{"formula": "cubic Ir₄AlGa₃", "sg": "Im3̄m", "xc": "GGA-PBE", "remark": "doubtful: it includes the strain energy of another functional's geometry", "enthalpy of mixing ΔH_mix from the Pm3̄m end members IrGa and IrAl [meV atom⁻¹]": 11.11}
{"formula": "ZrNi4Zn", "sg": "F-43m", "xc": "LDA", "mean density of states in a window of roughly ±0.4 eV centred on EF [states/eV per atom]": 0.669}
{"formula": "WMoGe₂Si₂", "case": "thin film exposing the (100) face, ~8 Å thick, indexed on the ordered crystal's axes, outermost Ge replaced by V", "xc": "GGA-PBEsol", "E_vac − EF [eV]": 4.05}
{"formula": "orthorhombic BaCl2", "sg": "Pnma", "case": "(010) surface, 4.7 Å film", "xc": "GGA-PBEsol", "ionization energy [eV]": 7.80}
{"formula": "AlH3", "sg": "Pnnm", "case": "(010) surface, 3.7 Å film", "xc": "r²SCAN", "remark": "doubtful: it includes the strain energy of another functional's geometry", "surface energy [J m⁻²]": 0.52}
{"formula": "rhombohedral AgAl₃", "sg": "R3̄m", "case": "(010) facet, d_slab = 8.7 Å", "xc": "r²SCAN", "remark": "doubtful: it includes the strain energy of another functional's geometry", "surface energy [J m⁻²]": 0.98}
{"formula": "monoclinic YSc₄N₅", "sg": "C2/m", "xc": "PET-OMAD-S (machine-learned potential)", "bulk elastic modulus [GPa]": 191}
{"formula": "Ta3B2Si", "sg": "C2/m", "xc": "GGA-PBE", "mean density of states in a window of roughly ±0.4 eV centred on EF [states/eV per atom]": 0.362}
{"formula": "Al3PAs2", "sg": "Cm", "xc": "GGA-PBEsol", "remark": "doubtful: it includes the strain energy of another functional's geometry", "ΔHf [eV atom⁻¹]": -0.47}
{"formula": "rhombohedral MnNiTe₂", "sg": "R3̄m", "case": "(112̄0) facet, d_slab = 3.8 Å", "xc": "GGA-PBEsol", "remark": "doubtful", "E_vac − EF [eV]": 4.67}
{"formula": "tetragonal TiPdZn₂", "sg": "P4/mmm", "xc": "PET-OMat-S (machine-learned potential)", "ΔHf [eV atom⁻¹]": -0.35}
{"formula": "trigonal TaWS₂Se₂", "sg": "P3m1", "case": "substitutional bromine on the selenium site (BrSe) (next to 3 W), 1-in-8 replacement", "xc": "r²SCAN", "remark": "doubtful: the cells may differ in a second way, such as a distortion that only some of them made, so their differences needn't come from the stated change", "mean density of states in a window of roughly ±0.4 eV centred on EF [states/eV per atom]": 0.385}
{"formula": "orthorhombic PdNiSi₂", "sg": "Pmc2₁", "case": "(010) facet, d_slab = 11.7 Å", "xc": "PET-OMat-S (machine-learned potential)", "surface energy [J m⁻²]": 1.52}
{"formula": "cubic MgTlH₃", "sg": "Pm3̄m", "case": "substitutional cadmium on the thallium site (CdTl), 1-in-8 replacement", "xc": "GGA-PBE", "remark": "doubtful", "net spin magnetisation per cell [μB]": 0.407, "largest local magnetic moment (spin contribution) [μB]": 0.111}
{"formula": "rhombohedral BiSbSTe₂", "sg": "R3m", "case": "2D slab, 2-layer", "xc": "PBE+D3(BJ)", "remark": "doubtful", "CBM depth below vacuum [eV]": 4.01}
{"formula": "rhombohedral ScCdInO₄", "sg": "R3m", "xc": "GGA-PBE", "bulk elastic modulus [GPa]": 132}
{"formula": "tetragonal SnSiO₄", "sg": "I4₁/amd", "case": "(110) facet, d_slab = 7.0 Å", "xc": "GGA-PBE", "CBM depth below vacuum [eV]": 6.18}
{"formula": "wurtzite GaN", "sg": "P63mc", "case": "(10-10) surface, 8.3 Å film", "xc": "GGA-PBE", "calculated direct gap Eg,dir [eV]": 1.768, "observed": "bulk GaN (2H, P63mc): band gap = 3.39 eV (direct)"}
{"formula": "cubic KTaO₃", "sg": "Pm3̄m", "case": "neutral vacant potassium site (VK), 35-atom cell, μi = μi(pure element)", "xc": "GGA-PBEsol", "formation energy E_f [eV]": 4.48}
{"formula": "Ni3In", "sg": "Pm-3m", "xc": "PET-OMat-S (machine-learned potential)", "ΔHf [eV atom⁻¹]": -0.05, "observed": "Ni3In (P63/mmc): formation enthalpy = -47.1 kJ/mol (at 298 K)"}
{"formula": "rhombohedral CoAl₄", "sg": "R3̄m", "case": "(101̄1) facet, d_slab = 7.3 Å", "xc": "GGA-PBE", "magnetic moment per atom [Bohr magnetons per atom]": 0.09}
{"formula": "tetragonal LaCu₂Ge₂", "sg": "I4/mmm", "case": "substitutional gold on the copper site (AuCu), 1-in-10 replacement", "xc": "r²SCAN", "mean density of states in a window of roughly ±0.4 eV centred on EF [states/eV per atom]": 0.262}
{"formula": "NiB", "case": "thin film exposing the (001) face, approximately 9 Å thick, with P on the outermost B sites", "xc": "GGA-PBE", "mean density of states in a window of roughly ±0.2 eV centred on EF [states/eV per atom]": 0.320}
{"formula": "monoclinic Ge₂SSe", "sg": "P2₁/m", "case": "2D slab, 4-layer", "xc": "rev-vdW-DF2", "remark": "doubtful", "cleaving energy [J m⁻²]": 0.48}